We ran r2SCAN on TiO$_{2}$ (titania) [Pnnm, orthorhombic] and found that its total magnetic moment per atom is 0.0 μB/atom. When BaSbH [P2$_{1}$/m, monoclinic] is calculated with r2SCAN, the total magnetic moment per atom is 0.0 μB/atom. When SrCoO$_{3}$ (strontium cobaltite) [I4/mmm, tetragonal] is calculated with r2SCAN, the total magnetic moment per atom is 0.6 μB/atom. Measurements on SrCoO3 (cubic perovskite, Pm-3m) find a saturation moment per atom of 0.5 μB. When VS$_{2}$ (vanadium disulfide) [P-3m1, trigonal] is calculated with PBEsol, the total magnetic moment per atom is 0.0 μB/atom. When rock-salt barium telluride [Fm-3m, cubic] is calculated with r2SCAN+rVV10, the total magnetic moment per atom is 0.0 μB/atom. When the Ba-Ir-Al compound BaIr$_{2}$Al$_{9}$ [P6/mmm, hexagonal] is calculated with r2SCAN, the total magnetic moment per atom is 0.0 μB/atom. When cesium tin antimonide (CsSnSb) [Imm2, orthorhombic] is calculated with r2SCAN+rVV10, the total magnetic moment per atom is 0.0 μB/atom. When sodium magnesium phosphide (NaMgP) [P4/nmm, tetragonal] is calculated with r2SCAN+rVV10, the total magnetic moment per atom is 0.0 μB/atom.